Compound  Space group  Case  measured  Theory  Remark  Result
galena (PbS)  Fm-3m  +1.5% uniaxial strain along [110]  -  r2SCAN+rVV10  -  strain energy 1.161 meV/atom; uniaxial stress (tension positive) 0.953 GPa
cubic zirconium nitride  -  +2.4% strain along [001], no Poisson relaxation  -  HSEsol  -  DOS within ~0.2 eV of E<sub>F</sub> 0.280 states/eV per atom; Fermi velocity averaged over the Fermi surface 11.80 10⁵ m/s; strain energy 12.44 meV/atom; uniaxial stress (tension positive) 13.11 GPa
HfSiO4  I41/amd  at 5 GPa  HfSiO4 (I41/amd) at ambient pressure: volume = 10.73 Å³/atom (diffraction)  WC  -  V/N 10.5 Å^3/atom
KCd2BO3BrCl  R3  -  -  hybrid DFT (HSE06)  -  mass density 3.138 g/cm3; mean NN distance 2.017 Å; lattice parameter a 5.222 Å; lattice parameter c 29.45 Å; mean K-site bond distance (CN = 6) 3.343 Å
Zr3S2Se4  R3  -1% uniaxial strain along [0001]  -  HSE06+D3  -  lowest Γ-point phonon frequency excluding acoustic modes (imaginary reported as negative) 65.73 cm⁻¹
Ru<sub>3</sub>WO<sub>8</sub>  Immm  -  -  vdW-DF2  doubtful: it includes the strain energy of another functional's geometry  E<sub>form</sub> -1.67 eV atom⁻¹
Co<sub>3</sub>PtN  Pm-3m  -  -  DFT (PBEsol)  -  V/N 10.5 Å^3/atom
Ca2CdO3  Immm  -  -  vdW-DF3-opt2  -  harmonic mean of the directional hole effective masses 1.522 m_e
ordered GaSe<sub>0.75</sub>S<sub>0.25</sub>  P6<sub>3</sub>mc  (0001) plane strained biaxially by -1.2%  -  r2SCAN+D3(BJ)  -  V/N 23.4 Å^3/atom
Mg<sub>3</sub>Hf<sub>3</sub>NiPd<sub>5</sub>  Cmm2  at a pressure of 16 GPa  -  DFT (r2SCAN)  -  DOS within ~0.4 eV of E<sub>F</sub> 0.586 states/eV per atom
SnSiC  P-3m1  +3% strain along [1-100], no Poisson relaxation  -  DFT (PBEsol)  -  DOS within ~0.2 eV of E<sub>F</sub> 0.139 states/eV per atom; strain energy 8.876 meV/atom; uniaxial stress (tension positive) 5.085 GPa
CaCu<sub>2</sub>SiS<sub>4</sub>  I-42m  -  -  DFT (LDA)  -  E<sub>form</sub> -1.01 eV atom⁻¹